First-principles data

Formula & Space group & experiment & Method & Volume [Å³/atom] \\
\hline
UCo6Ge6 & #191 & - & DFT (r2SCAN) & 13.4 \\
RbCuThTe3 & #63 & - & r2SCAN+rVV10 & 34.0 \\
Y6RuS4 & #63 & - & DFT (r2SCAN) & 22.7 \\
Ca3Co8B6 & #69 & - & DFT (r2SCAN) & 11.0 \\
Mn2ZnGa & P4/mmm & - & DFT (r2SCAN) & 14.2 \\
La2CuGaAl6 & P4mm & - & DFT (r2SCAN) & 20.1 \\
CaGa2Sb2 & P63/mmc & - & r2SCAN+rVV10 & 27.5 \\
YMnSi & #129 & - & DFT (r2SCAN) & 19.3 \\
InTiTe2 & P-3m1 & - & r2SCAN+rVV10 & 27.8 \\
Ba2Ag5Zn4 & #12 & - & DFT (r2SCAN) & 23.5 \\
Ag7Al & #225 & - & DFT (r2SCAN) & 17.0 \\
SnGe2Se6 & #15 & - & r2SCAN+rVV10 & 28.1 \\
Ni5GeB & #123 & - & DFT (r2SCAN) & 10.3 \\
Y3Cu4Zn4 & #71 & - & DFT (r2SCAN) & 18.1 \\
Sr2InHfO6 & #14 & - & DFT (r2SCAN) & 13.9 \\
lanthanum sulfide & #167 & La2S3 (Pnma): volume 25.78 Å³/atom (diffraction) & r2SCAN+rVV10 & 29.4 \\